UReB4 (uranium rhenium boride) [Cmmm, orthorhombic], (010)-oriented surface, 4.6 Å thick film by PBEsol → surface energy σ 3.1 J m⁻²
In8Te2Se3S3 [Cm, monoclinic], two-dimensional (2D) nanosheet, 1L by HISS → theoretical direct gap Eg,dir 2.281 eV, hole conductivity effective mass (directional harmonic mean) 0.266 m_e
AgSnAsTe3 [P21/m, monoclinic] by WC (remark: doubtful: it includes the strain energy of another functional's geometry) → formation energy per atom -0.1 eV/atom
V-Fe-Pt compound VFe2Pt9 [P4/mmm, tetragonal], neutral vanadium-on-iron antisite defect, 48-atom supercell, referenced to the pure elements by PET-OMat-S (machine-learned potential) → defect formation energy -0.9 eV
Rb2NaRhCl6 (rubidium sodium rhodium chloride) [P-3m1, trigonal], (11-20)-oriented surface, 10.4 Å thick film by LDA → theoretical direct gap Eg,dir 1.309 eV
YPo [Fm-3m, cubic] by r2SCAN+rVV10 → volume 31 Å³/atom [measured: volume = 30.53 Å³/atom (diffraction)]
Sr-Ir-In compound SrIrIn2 [Cmcm, orthorhombic], (001)-oriented surface, 8.0 Å thick film by HSE06 → theoretical band gap Eg 0.0 eV
CaBiBS4 [C2/m, monoclinic], two-dimensional (2D) nanosheet, 1L by TASK → electron affinity χ 3.1 eV
YMn2PN [Cmcm, orthorhombic], La_Y, on 1 of 6 sublattice sites by HSE06 → density of states within about 0.4 eV of the Fermi energy 0.331 states/eV per atom, spin polarisation near the Fermi level 1.97 %, total magnetic moment per cell 35.33 μ_B, max. atomic spin moment ms 2.693 μ_B
InAl3As2P2 [Pmm2, orthorhombic] by PBEsol → polycrystalline transverse sound velocity 3.229 km/s, Debye temperature from elastic wave velocities 377.8 K
Cs6Sn2BiSb5 [P1] by PBEsol (remark: doubtful: it relaxed to a cell whose proportions differ from the given one's by over 8%) → theoretical band gap Eg 0.0 eV
W-Cu-Al compound WCu4Al3 [P4/mmm, tetragonal], (110)-oriented surface, 9.7 Å thick film by r2SCAN → surface energy σ 1.4 J m⁻²